DFT results

At the WC level, α-Sn (Fd-3m) (+1.5% biaxial strain in the (001) plane) shows a DOS within ~0.2 eV of EF of 0.094 states/eV per atom. According to HSE06, NbC (No. 38) has a DOS within ~0.4 eV of EF of 0.606 states/eV per atom and a highest Γ-point phonon frequency of the simulation cell of 555.0 cm⁻¹. According to LDA, wurtzite ZnO ((10-10) in-plane biaxial strain of -1%) has an average volume per atom of 11.4 Å^3/atom. As measured, unstrained ZnO (P63mc) has a volume of 11.80 Å³/atom (diffraction). According to r²SCAN, In2Se (No. 164) ((11-20) in-plane biaxial strain of -1.5%) has a computed energy gap of 0.00 eV.